First-principles data

Ba4SrFeW2O12 (space group C2/m)
functional: r²SCAN+U
net magnetization: 0.00 μ_B/atom

Na4Tl4Al6Si6O24BrF (space group R3)
functional: DFT-HSE06
largest principal value of the lattice thermal conductivity tensor at 300 K (HSE06, phonon BTE): 1.29 W/m-K

LiGaO2 (space group P4_12_12)
functional: G0W0 from r²SCAN
onset of fast impact ionization (II) by conduction electrons in one-shot GW: 13.4 eV
one-shot GW band gap adopted for the impact-ionization rate calculation: 6.26 eV
G0W0 quasiparticle lifetime of electrons 15 eV above the conduction band minimum: 4.18 fs
observed: LiGaO2 (Pna21): band gap = 5.6 eV (powder, optical band gap)

Ni3InGa2 (space group P6/mmm), spin-orbit: if heavy
functional: phonons alone in r²SCAN, at 300 K
phonon contribution to the electrical resistivity at 300 K at the r2SCAN level, with any spin-orbit coupling (SOC) correction included: 8.82 μΩ-cm
electron mean free path λ at 300 K (r2SCAN, with any SOC correction): 12.9 nm

Ge4Te3S (space group R3m)
functional: DFT-HSE06
computed band-gap energy: 0.35 eV

Lu3YC3 (space group R3c), temperature: 600, bands: hse06, carriers: holes, doping: 19
functional: strained cells' levels (r²SCAN, without spin-orbit coupling)
hole deformation potential Ξ_h: 1.1 eV

CaSnBi2 (space group I-42d), temperature: 300, bands: hse06
functional: Boltzmann transport with scattering in proportion to the density of states (r²SCAN's bands fitted to HSE06's, with spin-orbit coupling)
S (undoped, T = 300 K, τ⁻¹ ∝ DOS): 60 μV/K

KB6 (space group Pm-3m)
functional: DFT-r2SCAN
cell volume per atom: 10.7 Å³ per atom